{"compound": "Cs5AuCl4", "space_group": "C2/m", "method": "HSE06", "theoretical min. direct gap [eV]": 4.099}
{"compound": "La2Ni2O7", "space_group": "Fd-3m", "method": "r2SCAN", "theoretical min. direct gap [eV]": 0.658}
{"compound": "C14H22Cl2Cu2N4O2", "space_group": "P-1", "system": "at 4 GPa", "method": "TASK", "theoretical min. direct gap [eV]": 0.918}
{"compound": "Al2Ti2O7", "space_group": "C2/c", "system": "+1.5% strain applied along the [001] axis", "method": "PBEsol", "theoretical min. direct gap [eV]": 3.784}
{"compound": "rock salt BaO", "space_group": "Fm-3m", "method": "LAK", "theoretical min. direct gap [eV]": 2.510, "experimental value": "smallest direct gap = 3.98 eV (NaCl type, single crystal, 2 K, direct gap at X point)"}
{"compound": "cubic ZnTe", "system": "+3.38% shear deformation between [110] and [001]", "method": "DD-PBE0", "theoretical min. direct gap [eV]": 1.710, "experimental value": "unstrained ZnTe (cubic, F-43m): band gap = 2.25 eV (300 K)"}
{"compound": "La3Au3Sb4", "space_group": "I-43d", "method": "WC", "theoretical min. direct gap [eV]": 0.660, "experimental value": "smallest direct gap = 0.7 eV (polycrystal, optical reflectivity)"}
{"compound": "AlO", "space_group": "Imm2", "system": "constrained to the GaO lattice", "method": "r²SCAN-L", "theoretical min. direct gap [eV]": 2.981}
{"compound": "Li2ZnGeS4", "space_group": "Pmn2_1", "method": "CAM-B3LYP", "theoretical min. direct gap [eV]": 6.328, "experimental value": "Li2ZnGeS4 (β, monoclinic, Pc): band gap = 3.49 eV"}
{"compound": "Cu4Sb4Se3STe4", "space_group": "Pm", "system": "(001) plane strained biaxially by -3%, remaining dimensions unchanged", "method": "HSE06+D3(BJ)", "theoretical min. direct gap [eV]": 1.027}
{"compound": "Al3Sc2In2N7", "space_group": "I4/mmm", "system": "(001) biaxial strain, ε = -1.5%", "method": "HSE06", "theoretical min. direct gap [eV]": 1.877}
{"compound": "SnF4", "space_group": "C2/c", "method": "r²SCAN+D3(BJ)", "theoretical min. direct gap [eV]": 4.173}
{"compound": "SbNS2Cl6", "space_group": "Immm", "method": "DD-RSH-CAM", "theoretical min. direct gap [eV]": 4.314}
{"compound": "BaF2", "space_group": "P6_3/mmc", "method": "HSE06", "theoretical min. direct gap [eV]": 8.182, "harmonic average of the effective mass of holes over crystal directions [mₑ]": 2.343, "median optical excitation energy [eV]": 15.26, "experimental value": "BaF2 (fluorite, Fm-3m): smallest direct gap = 11.0 eV (single crystal, Γ15-Γ1 interband transition, above exciton peak, reflection spectra)"}
{"compound": "CsPdO6Br", "space_group": "P312", "method": "DD-r²SCANH", "theoretical min. direct gap [eV]": 3.651}
{"compound": "Lu2CN2O2", "space_group": "P6_3/mmc", "system": "constrained to the In2CN2O2 lattice", "method": "DD-r²SCANH", "theoretical min. direct gap [eV]": 6.207}
{"compound": "ordered Al0.5Ga0.5N", "space_group": "P3m1", "system": "+2.4% uniaxial deformation along [0001], cell otherwise fixed", "method": "GW (G0W0 from PBE)", "theoretical min. direct gap [eV]": 3.986}
{"compound": "CaO2", "space_group": "C2/c", "method": "GW (G0W0 from PBE)", "theoretical min. direct gap [eV]": 6.123}
{"compound": "Zn2SnGeO6", "space_group": "R3", "method": "HSE06@PBE", "theoretical min. direct gap [eV]": 3.327}
{"compound": "Mg3BN3", "space_group": "P4/mmm", "system": "(001) biaxial strain, ε = -2%", "method": "mBJ", "theoretical min. direct gap [eV]": 1.634}
{"compound": "PbMg2ZnSe4", "space_group": "Pm", "method": "r2SCAN", "theoretical min. direct gap [eV]": 2.154}
{"compound": "Pd2Si5GeP4", "space_group": "P1", "method": "vdW-DF2", "remark": "doubtful: the gap is so narrow that the bands may be crossed or inverted", "theoretical min. direct gap [eV]": 0.818}
{"compound": "NaMgYI6", "space_group": "P312", "method": "PBEsol", "theoretical min. direct gap [eV]": 2.874}
{"compound": "orthorhombic GeSe", "system": "(001) plane strained biaxially by +3%, remaining dimensions unchanged", "method": "PBEsol0", "theoretical min. direct gap [eV]": 2.293, "experimental value": "unstrained GeSe (Pnma): smallest direct gap = 1.15 eV (single crystal, room-temperature absorption)"}
{"compound": "ZnGa2SnO6", "space_group": "R3", "system": "+1% strain applied along the [11-20] axis", "method": "r2SCAN", "theoretical min. direct gap [eV]": 2.518}
{"compound": "HfTiSi2O8", "space_group": "I-4m2", "method": "HSE06", "theoretical min. direct gap [eV]": 4.402}
{"compound": "CuAl3In2Se8", "space_group": "P-4", "method": "HSE06", "theoretical min. direct gap [eV]": 1.826, "median optical excitation energy [eV]": 6.363}
{"compound": "α-Y2Si2O7", "system": "+1% strain applied along the [001] axis", "method": "PBEsol", "theoretical min. direct gap [eV]": 4.893}
{"compound": "ordered Ta1.5Nb0.5O5", "space_group": "Cm", "system": "at 8 GPa", "method": "PBEsol", "theoretical min. direct gap [eV]": 2.633}
{"compound": "C4H7N3Te2", "space_group": "P2_1/c", "method": "DD-RSH-CAM", "remark": "doubtful: the cells may differ in a second way, such as a distortion that only some of them made, so their differences needn't come from the stated change", "theoretical min. direct gap [eV]": 2.222}
{"compound": "Ba2ZrSnO6", "space_group": "P4/mmm", "method": "HSE06", "theoretical min. direct gap [eV]": 4.290, "experimental value": "BaZr0.5Sn0.5O3 (alloy, Pm-3m): band gap = 4.2 eV (UV-vis diffuse reflectance at room temperature)"}
{"compound": "ordered Cs0.5Rb0.5O", "space_group": "C2/c", "system": "constrained to the CsKO2 lattice", "method": "evGW0@r²SCAN", "theoretical min. direct gap [eV]": 4.263}